DFT results

1. TiRhAg$_{2}$ (I4/mmm): hybrid DFT (HSE06) calculated band gap 0.0 eV
2. Fe2CuAl3 (P4/mmm), -1.5% uniaxial strain along [110]: PBEsol+DMFT largest paramagnetic-state d-shell local moment at long times 0.362 μB, largest instantaneous d-electron local moment 1.643 μB, quasiparticle mass renormalization 1.472
3. IrPdCuGa (F$\bar{4}$3m), -1% biaxial strain in the (001) plane: HSEsol+SOC volume per atom 13 Å³/atom
4. Ti$_{3}$NbC$_{2}$N$_{2}$ (P4mm), on the lattice of Ti3VC2N2: MS1 calculated band gap 0.0 eV
5. half-Heusler TiIrAs (F$\bar{4}$3m): DFT (r2SCAN) (remark: without LO-TO splitting) top zone-centre optical mode 259 cm-1
6. HfTiSe$_{2}$Te$_{2}$ (Pm), +1.5% biaxial strain in the (100) plane: OFR2 calculated band gap 0.0 eV
7. wurtzite BeO (P6$_{3}$mc): DFT (r2SCAN) G$_{H}$ 164.4 GPa, E$_{Hill}$ 395.3 GPa, elastic tensor component C$_{11}$ 454.5 GPa, elastic tensor component C$_{12}$ 122.5 GPa, elastic tensor component C$_{13}$ 85.48 GPa, elastic tensor component C$_{33}$ 494.0 GPa [observed: shear modulus 165.33 GPa (wurtzite, 298 K, Hill average of single-crystal elastic constants, ultrasonic pulse), Young's modulus 300 GPa (ceramic, sintered), C11 460.6 GPa (wurtzite, 298 K, ultrasonic), C12 126.5 GPa (wurtzite, 298 K, ultrasonic), C13 88.5 GPa (wurtzite, 298 K, ultrasonic), C33 494 GPa (bromellite, 298 K)]
8. Ga$_{2}$Te$_{5}$ (I4/m): DD-PBE0+SOC calculated band gap 1.3 eV [observed: Ga2Te5 (I4/m): smallest direct gap 1.36 eV (film, optical absorption corrected for scattering)]